First-principles data

DFT-HSE06 predicts that VS₂O₈ (C2/m, monoclinic) has a largest sphere-integrated V moment magnitude of 0.83 Bohr magnetons. DFT-HSE06 predicts that K2MnCrCl6 (I4/m) has a largest sphere-integrated Mn moment magnitude of 4.46 Bohr magnetons and a largest sphere-integrated Cr moment magnitude of 3.47 Bohr magnetons. DFT-HSE06 gives PtLa₂NaO₆ (P2₁/c, monoclinic) a largest sphere-integrated Pt moment magnitude of 0.38 Bohr magnetons and a largest sphere-integrated O moment magnitude of 0.11 Bohr magnetons. DFT-HSE06 predicts that IrBa₂O₄ (I4₁/acd, tetragonal) has a largest sphere-integrated Ir moment magnitude of 0.47 Bohr magnetons and a largest sphere-integrated O moment magnitude of 0.13 Bohr magnetons. Experimentally, IrBa2O4 (I4/mmm) has an ordered moment of 0.34 μB (for Ir, muon spin rotation). DFT-HSE06 predicts that CaV4O8 (Cm) has a largest sphere-integrated V moment magnitude of 1.48 Bohr magnetons and a largest sphere-integrated O moment magnitude of 0.11 Bohr magnetons. DFT-HSE06 predicts that VRb₂Cl₆ (Immm, orthorhombic) has a largest sphere-integrated V moment magnitude of 0.94 Bohr magnetons. DFT-HSE06 predicts that Ir₃S₈ (R-3, rhombohedral) has a largest sphere-integrated S moment magnitude of 0.27 Bohr magnetons. DFT-HSE06 gives CrLi₂O₂F (P-3m1, trigonal) a largest sphere-integrated Cr moment magnitude of 2.44 Bohr magnetons. DFT-HSE06 predicts that Ni₂MgK₃F₉ (P-3m1, trigonal) has a largest sphere-integrated Ni moment magnitude of 1.76 Bohr magnetons. DFT-HSE06 predicts that VMnRbO₄ (P6₃, hexagonal) has a largest sphere-integrated Mn moment magnitude of 4.01 Bohr magnetons. DFT-HSE06 predicts that PdCuTeO₆ (C2/c, monoclinic) has a largest sphere-integrated Cu moment magnitude of 0.80 Bohr magnetons. DFT-HSE06 gives PtCoF₆ (R-3, rhombohedral) a largest sphere-integrated Co moment magnitude of 2.65 Bohr magnetons.